Calculated properties

1. ordered AlTe0.5Se0.5 [#160]: DFT-LDA bulk modulus 30 GPa
2. Au3Ga [#221]: DFT (PBEsol) bulk modulus 148 GPa
3. face-centered cubic titanium: DFT-LDA bulk modulus 122 GPa [expt.: Ti (α (hcp), P63/mmc): bulk modulus 108.4 GPa (293 K)]
4. Al4NPAs2 [Cm]: GFN1-xTB (tight binding) bulk modulus 67 GPa
5. osmium trioxide [#221]: r2SCAN meta-GGA bulk modulus 249 GPa
6. tantalum carbide [#194], initially wurtzite: PET-OMat-S (machine-learned potential) bulk modulus 241 GPa [expt.: TaC (Fm-3m): bulk modulus 330 GPa (298 K, isothermal)]
7. Ga2N3Y [#164]: r2SCAN+rVV10 bulk modulus 204 GPa
8. VB2 [P63/mmc]: r2SCAN+rVV10 bulk modulus 277 GPa [expt.: VB2 (P6/mmm): bulk modulus 322 GPa]
9. B20 CoSi [P213]: SevenNet-0 (machine-learned potential) bulk modulus 209 GPa [expt.: bulk modulus 207 GPa]
10. In2N3Y [#164], lattice parameters set to YSc2N3 values: PET-MAD-S 1.6 (machine-learned potential) bulk modulus 236 GPa
11. NaCu3OS [R3m]: MACE-MPA-0 (machine-learned potential) bulk modulus 45 GPa
12. PtAgRu3 [R3m]: PET-OMAD-S (machine-learned potential) bulk modulus 240 GPa